DFT results

Calculations on TaCo2Sb2 (space group P-3m1) with optB86b-vdW yield a density of states within about 0.2 eV of the Fermi level of 0.718 states/eV per atom. Calculations on MnFe7 (space group Fm-3m) (lattice fixed to that of MnNi7) with DFT-HSE06 yield a calculated band gap of 0.00 eV. With rVV10, we obtain for RuBr3 (space group C2/m) a volume of 26.4 Å³ per atom. In experiments on RuBr3 (P63/mcm), the volume is 26.69 Å³/atom (293 K, diffraction). With AK13, we obtain for SbPO5 (space group P4/nmm) a mean electron effective mass of 0.36 electron masses. Calculations on YNbO4 (space group P2/c) (P = 5 GPa) with AM05 yield a volume of 11.7 Å³ per atom. In the lab, YNbO4 (C2/c) at ambient pressure shows a volume of 12.22 Å³/atom (diffraction). With DFT-r2SCAN, we obtain for Pt4Pd3Al (space group I4/mmm) a density of states within about 0.2 eV of the Fermi level of 1.050 states/eV per atom. With DFT-r2SCAN, we obtain for BeMg3TeS3 (space group Cm) a volume of 22.8 Å³ per atom. Calculations on LaZr3Al8 (space group P3m1) with DFT-PBEsol yield a density of states within about 0.4 eV of the Fermi level of 0.437 states/eV per atom, a shear modulus (Hill average) of 74.76 GPa, a Young's modulus (Hill average) of 179.5 GPa, an elastic constant C11 of 212.2 GPa, an elastic constant C12 of 50.28 GPa and an elastic constant C13 of 55.80 GPa. With DFT (LDA), we obtain for Ge5C (space group P3m1) a density of states within about 0.2 eV of the Fermi level of 0.068 states/eV per atom. Calculations on BiSb3S4Te2 (space group Pm) with HSE06+D3(BJ) yield a calculated band gap of 1.07 eV. With DFT-PBEsol, we obtain for Al3InS2Se4 (space group P1) a formation energy of -0.79 eV per atom. Calculations on Mn7S3Te4 (space group Imm2) with BLYP (remark: not the ground state; doubtful: it includes the strain energy of another functional's geometry) yield a formation energy of -0.36 eV per atom. Calculations on YMoO4 (space group C2/c) with DFT-PBEsol yield a bulk modulus of 165 GPa. Calculations on V4InAlC2 (space group P-6m2) with r2SCAN+D3(BJ)-ATM yield a volume of 12.4 Å³ per atom. With DFT-PBEsol, we obtain for LiTaIrAl (space group F-43m) (+3% (001) biaxial strain) an energy relative to the unstrained cell of 20.93 meV/atom and a mean in-plane stress, positive in tension of 7.821 GPa. With DFT-r2SCAN, we obtain for InCuSnS3 (space group P21/m) a mean electron effective mass of 0.64 electron masses.